First-principles data

PBE0@PBE run on alpha-PbO2-type zinc fluoride finished: calculated bandgap = 6.87 eV; vs measured: ZnF2 (P42/mnm): band gap = 7.0 eV
MACE-MPA-0 (machine-learned potential) run on cubic Cr₄AlCuS₈ [F-43m], biaxially strained by -0.5% in the (111) plane finished: mean atomic volume = 17.5 Å3/atom
PBE+D3(BJ) run on ZrS2 [P-3m1] (remark: without LO-TO splitting) finished: highest-frequency Γ mode without LO–TO splitting = 324 cm-1; vs measured: highest zone-centre phonon = 334 cm⁻¹ (1T trigonal, 300 K, micro-Raman spectroscopy)
PBEsol run on cubic FeCo₃ [Pm-3m] finished: ΔHf = 0.03 eV per atom
LDA run on hexagonal W₂SeTe₃ [P-6m2] finished: electron band mass = 0.58 m0
LDA run on trigonal YAlO₃ [P3m1] finished: mean atomic volume = 11.4 Å3/atom; vs measured: YAlO3 (P63/mmc): volume = 12.34 Å³/atom (diffraction)
PBE run on cubic Zn₃Zr [Pm-3m] finished: elastic modulus C44 = 70.03 GPa, polycrystalline Poisson's ratio ν (Hill average) = 0.294, longitudinal wave speed cL in a polycrystal = 4.708 km s⁻¹, transverse elastic wave velocity in the polycrystal = 2.544 km s⁻¹, Debye characteristic temperature from elastic data = 329.5 K
SevenNet-0 (machine-learned potential) run on cubic Co₄WNb [F-43m] finished: ΔHf = -0.17 eV per atom
PBEsol run on cubic Ni₂CoMn [F-43m] finished: a-axis length = 5.594 Å, mass density = 8.774 g/cm3, mean nearest-neighbor separation = 2.422 Å
r2SCAN run on orthorhombic Ti₂LuKO₆ [Amm2] finished: electron band mass = 1.54 m0
PBEsol run on monoclinic GaIn₅N₆ [Cm] finished: calculated bandgap = 0.00 eV
HSE06@PBE run on orthorhombic Hf₂PbBaO₆ [Pmm2], uniaxial strain ε = +1.6% along [001] finished: calculated bandgap = 4.96 eV
SCAN run on orthorhombic AlScY₂N₄ [Pmm2] (remark: doubtful: it includes the strain energy of another functional's geometry) finished: ΔHf = -1.70 eV per atom
r2SCAN run on tetragonal TiHfSrBaO₆ [P4/nmm], lattice fixed to that of BaSrHfZrO₆ finished: calculated lowest direct band-gap energy E_dir = 1.974 eV
PBE run on monoclinic SnGeSi₂O₈ [P2/m], uniaxial strain ε = +3% along [010] finished: lowest optical phonon frequency at Γ (imaginary shown as negative) = 144.8 cm-1, average high-frequency dielectric constant = 4.173, mean long-wavelength refractive index = 2.043
PET-OMat-S (machine-learned potential) run on orthorhombic CoZnF₄ [Cmmm] finished: compression modulus = 98 GPa
PBEsol run on D022 niobium trialuminide [I4/mmm], uniaxial strain ∥ [001]: +3.6%, transverse dimensions constant finished: lowest optical phonon frequency at Γ (imaginary shown as negative) = 157.5 cm-1
CHGNet 0.3.0 (machine-learned potential) run on β-lutetium borate, biaxially strained by -2% in the (0001) plane finished: strain energy = 6.599 meV per atom, ⟨σ∥⟩ (tension positive) = -4.483 GPa
PBEsol run on α-lithium gallate [R-3m], uniaxial strain ε = -1.5% along [0001] finished: lowest optical phonon frequency at Γ (imaginary shown as negative) = 228.7 cm-1
PBE run on monoclinic Ti₃HfO₈ [P2/m], +2.4% biaxial strain parallel to (001), zero out-of-plane strain finished: mean nearest-neighbor separation = 2.022 Å, minimum first-shell distance around Ti = 2.006 Å, longest Ti bond length in the first coordination shell = 2.025 Å
HSE06 run on α-NaS [P-62m] finished: calculated lowest direct band-gap energy E_dir = 2.864 eV
PBE run on trigonal AlGa₃N₄ [P3m1] finished: compression modulus = 177 GPa
PET-OMat-S (machine-learned potential) run on Sr2TiNbO6 [P4/mmm], -1.5% biaxial strain in the (001) plane finished: mean atomic volume = 12.7 Å3/atom
PET-MAD-S 1.6 (machine-learned potential) run on cubic Ag₃NaI₄ [P-43m] finished: lowest optical phonon frequency at Γ (imaginary shown as negative) = 24.55 cm-1
SevenNet-0 (machine-learned potential) run on monoclinic Bi₂In₂Pd₃ [C2/m] finished: mean atomic volume = 22.6 Å3/atom
PBE run on BaSi [Cmcm], at 0.5 GPa (remark: without LO-TO splitting) finished: highest-frequency Γ mode without LO–TO splitting = 326 cm-1
PBE run on monoclinic TiZrSiGe [Pm] finished: density of states within about 0.2 eV of the Fermi energy = 0.537 states/eV per atom
PBEsol run on LiVSe2 [R-3m], at 6 GPa finished: total magnetic moment per atom = 0.49 μ_B/atom
MACE-MPA-0 (machine-learned potential) run on vacancy-ordered double perovskite PdCs₂I₆, uniaxial strain ε = -2% along [110] finished: mean atomic volume = 44.3 Å3/atom
PET-OMAD-S (machine-learned potential) run on Zn5S3SeTe [Imm2], -1.5% biaxial strain in the (001) plane, other dimensions held finished: strain energy = 4.623 meV per atom, ⟨σ∥⟩ (tension positive) = -2.385 GPa
PBE run on monoclinic GaInSc₂Y₄N₈ [Cm], -3.6% biaxial strain parallel to (001), zero out-of-plane strain finished: calculated bandgap = 0.59 eV
MACE-MPA-0 (machine-learned potential) run on orthorhombic InS (indium monosulfide) [Pnnm], biaxially strained by +2.4% in the (100) plane (remark: doubtful: it relaxed to a cell whose proportions differ from the given one's by over 8%) finished: mean atomic volume = 25.1 Å3/atom; vs measured: unstrained InS (Pnnm): volume = 23.29 Å³/atom (diffraction)